Computed values

compound & space group & functional & cell volume per atom [Å^3/atom] & experiment \\
\hline
ordered Cd₀.₅Zn₀.₅Te & No. 156 & LDA & 30.4 & - \\
cubic barium titanate & No. 221 & rSCAN & 12.8 & volume = 12.89 Å³/atom (diffraction) \\